{"compound": "monoclinic hafnium(IV) oxide", "system": "under 2 GPa pressure", "method": "r²SCAN", "cell parameter a [Å]": 5.091, "b-axis lattice constant [Å]": 5.179, "c lattice constant [Å]": 5.263, "density [g/cm3]": 10.21, "average nearest-neighbor distance [Å]": 2.071, "minimum first-shell coordination distance d_min of O [Å]": 2.040, "measured": "HfO2 (P21/c): a = 5.116, b = 5.172, c = 5.295 Å (on the paper's own axes); HfO2 (monoclinic, P21/c) at ambient pressure: density 10.3 g/cm³ (powder)"}
{"compound": "Mg2Si (dimagnesium silicide)", "space_group": "P4/nmm", "method": "GGA-PBEsol", "formation energy [eV/atom]": -0.08, "measured": "Mg2Si (cubic, Fm-3m): formation enthalpy -63.59 kJ/mol"}
{"compound": "CsAgCdO2", "space_group": "C2/m", "method": "r2SCAN+D3(BJ)-ATM", "remark": "doubtful", "harmonic average of the effective mass of holes over crystal directions [m₀]": 1.555}
{"compound": "Li6AgAuO2", "space_group": "P-6m2", "method": "SevenNet-0 (machine-learned potential)", "C11 [GPa]": 45.51, "C12 [GPa]": 48.82, "C13 [GPa]": 0.07, "C33 [GPa]": 95.14, "C44 [GPa]": -10.78}
{"compound": "CdPb3S2Se2", "space_group": "Pmm2", "system": "on the lattice of MgPb3S2Se2", "method": "PET-OMAD-S (machine-learned potential)", "softest optical mode frequency at q = 0 (negative if unstable) [cm^-1]": 29.68}
{"compound": "full-Heusler ScCo2Sn", "method": "LDA (VWN)", "average DOS within approximately ±0.2 eV of the Fermi level [states/eV per atom]": 0.467, "Fermi velocity averaged over the Fermi surface [10⁵ m/s]": 3.573, "spin polarisation in the vicinity of the Fermi level [%]": 56.50, "largest on-site spin moment [μ_B]": 0.604, "measured": "ordered moment 0.55 μB (for Co, magnetization at 5 K)"}
{"compound": "Cd4SSe2Te", "space_group": "R3m", "system": "on the lattice of Hg4SSe2Te", "method": "PET-OMat-S (machine-learned potential)", "remark": "without LO-TO splitting", "top zone-centre optical mode [cm^-1]": 243}
{"compound": "BeHgMg2Te4", "space_group": "R3m", "method": "MN15-L", "CBM effective mass [m₀]": 0.14}
{"compound": "ZnAl4As4S", "space_group": "R3m", "method": "GGA-PBEsol", "formation energy [eV/atom]": -0.51}
{"compound": "BaMn2Sn2", "space_group": "I4/mmm", "system": "[100], [001] shear strain component = +0.75%", "method": "HISS", "calculated band gap E_g [eV]": 0.00}
{"compound": "YSc2In2N5", "space_group": "I4/mmm", "method": "r²SCAN", "cell parameter a [Å]": 3.295, "c lattice constant [Å]": 23.24, "density [g/cm3]": 6.297, "average nearest-neighbor distance [Å]": 2.252}
{"compound": "half-Heusler ZrPdSn", "method": "HSE12s", "calculated band gap E_g [eV]": 0.49}
{"compound": "CdGePAs", "space_group": "I2_12_12_1", "method": "PET-OMAD-S (machine-learned potential)", "B_0 [GPa]": 65}
{"compound": "CsRb2MgI5", "space_group": "Immm", "method": "LDA", "remark": "doubtful", "harmonic average of the effective mass of holes over crystal directions [m₀]": 1.076}
{"compound": "BeZn2S3", "space_group": "Imm2", "method": "vdW-DF3-opt2", "CBM effective mass [m₀]": 0.22}
{"compound": "BaZnAg3", "space_group": "I4mm", "method": "PET-OMat-S (machine-learned potential)", "softest optical mode frequency at q = 0 (negative if unstable) [cm^-1]": 24.13}
{"compound": "InB3N4", "space_group": "Cm", "system": "-1% isotropic strain within the (001) plane", "method": "PBEsol on HSE06 bands + spin-orbit coupling", "directionally averaged electron mobility at 300 K [cm²/Vs]": 102.6, "mean electron mobility in the plane of strain at 300 K [cm²/Vs]": 76.86, "mobility of electrons along the normal to the strained plane at T = 300 K [cm²/Vs]": 154.1, "hole mobility μ_h at 300 K (averaged over directions) [cm²/Vs]": 12.07, "mean μ_p within the strained plane at T = 300 K [cm²/Vs]": 17.02, "p-type carrier mobility at 300 K, perpendicular to the plane of applied strain [cm²/Vs]": 2.171}
{"compound": "Li5Cl4F", "space_group": "R-3m", "method": "r²SCAN", "V/N [Å³/atom]": 14.9}
{"compound": "InGa3PSb2As", "space_group": "Pmm2", "system": "-1% uniaxial strain along [001]", "method": "SevenNet-l3i5 (machine-learned potential)", "V/N [Å³/atom]": 27.1}
{"compound": "VRuGe", "space_group": "P-6m2", "method": "r²SCAN", "ρλ perpendicular to the c-axis [10⁻¹⁶ Ω m²]": 12.07, "ρλ along the c-axis [10⁻¹⁶ Ω m²]": 5.892}
{"compound": "RbLiZrF6", "space_group": "P312", "method": "HSE", "calculated band gap E_g [eV]": 9.42}
{"compound": "TlPS3", "space_group": "Immm", "method": "SCAN+rVV10", "calculated band gap E_g [eV]": 2.12}
{"compound": "rhombohedral dibismuth tritelluride", "system": "under uniaxial strain of +3% in the [11-20] direction", "method": "HSE06+D3(BJ)", "V/N [Å³/atom]": 32.7, "measured": "unstrained Bi2Te3 (R-3m): volume 33.87 Å³/atom (diffraction)"}
{"compound": "RbK4AuBi2", "space_group": "R-3m", "method": "WC", "remark": "doubtful: it includes the strain energy of another functional's geometry", "formation energy [eV/atom]": -0.40}